Hf2Ge2SeS in P4mm by DFT (LDA) → calculated E_gap 0.00 eV
CuAuSn6Bi2 in C2 by r²SCAN+rVV10 → DOS near EF (about ±0.2 eV) 0.439 states/eV per atom
Pd3Fe2Mn in P4/mmm by DFT-PBE → E_form -0.08 eV/atom
bismuth-II by DFT-PBE → DOS near EF (about ±0.4 eV) 0.564 states/eV per atom
CuPt-ordered In0.5Al0.5P in R3m by GW (G₀W₀@PBE) → calculated E_gap 1.99 eV; vs experiment: In0.5Al0.5P (alloy, F-43m): smallest direct gap = 2.69 eV (film, 5 K)
ZrNb3O8 in Cmmm by SevenNet-l3i5 (machine-learned potential) → lowest optical phonon frequency at Γ (imaginary shown as negative) -240.7 cm^-1
GaTlMg10 in C2, biaxially strained by -4.5% in the (001) plane, cell otherwise fixed by DFT-PBE → nearest-neighbor distance averaged over all atoms 3.003 Å, distance from gallium to the closest atom in its first coordination shell 2.981 Å, distance from gallium to the furthest atom in its first coordination sphere 3.117 Å
Au3Cu in Pm-3m, +2% uniaxial strain along [001] by DFT-PBEsol → volume 15.7 Å³/atom; vs experiment: unstrained Au3Cu (Pm-3m): volume = 17.07 Å³/atom (diffraction)
magnesioferrite (magnesium ferrite) by DFT-PBEsol (remark: not the ground state) → DOS near EF (about ±0.4 eV) 0.750 states/eV per atom, spin polarisation in the vicinity of the Fermi level -1.09 %, maximum atom-resolved spin moment 3.486 μB; vs experiment: ordered moment = 3.89 μB (spinel, for Fe, Fe3+ on tetrahedral A site, 14 mol% Mg on A sites, neutron diffraction)
NiCoHfSi2 in P42/mmc by MACE-MPA-0 (machine-learned potential) → E_form -0.76 eV/atom
NbS2Cl2 in C2/m, ε_[001] = -2.4%, uniaxial by DFT-PBE (remark: doubtful) → average electron effective mass 1.00 m₀
PtNi2Si6 in I4/mmm, at 4.5 GPa by DFT-PBEsol → cell parameter a 3.841 Å, cell length c 16.66 Å, density ρ 6.498 g/cc, nearest-neighbor distance averaged over all atoms 2.342 Å, ⟨dNN⟩ (Pt site, 8-fold coordination) 2.461 Å
ZnMg2Cl6 in C2/m by HSE06@PBE → calculated direct gap Eg,dir 6.182 eV
Al3InB2N6 in Cm by DFT-PBE (remark: doubtful: it includes the strain energy of another functional's geometry) → E_form -0.62 eV/atom
InGa2AlSb4 in Pmm2 by DFT-PBEsol → bulk modulus B 50 GPa
GaSbSeTe2, two-dimensional structure, in the unit cell of InSbSeTe2 by DFT-r2SCAN (remark: doubtful) → conduction band minimum below the vacuum level 4.70 eV
SnTiSr2O6 in I4/m, ε_[001] = -0.8%, uniaxial by DFT-PBEsol → strain energy 0.686 meV atom⁻¹, uniaxial stress (+ tensile, − compressive) -2.082 GPa
InAl2AsSb2 in I-4m2 by PET-MAD-S 1.6 (machine-learned potential) → lowest optical phonon frequency at Γ (imaginary shown as negative) 46.33 cm^-1
Sc3GaO6 in R3, biaxially strained by +2% in the (0001) plane, cell otherwise fixed by DFT-PBEsol → average electron effective mass 1.76 m₀
Sc5InN6 in Cm by PET-MAD-S 1.6 (machine-learned potential) → E_form -1.75 eV/atom
ordered AlP0.75As0.25 in Cm by GFN1-xTB (tight binding) → Debye temperature from elastic wave velocities 437.5 K
ordered Sc0.75In0.25N in C2/m by DFT-PBE → εs 50.0
NiPt8Fe7 in Cmmm, under an applied pressure of 16 GPa by DFT-PBEsol → volume 12.6 Å³/atom
rock-salt zirconium nitride in Fm-3m by DFT-r2SCAN (remark: without LO-TO splitting) → highest phonon wavenumber at q = 0 (without LO–TO splitting) 490 cm^-1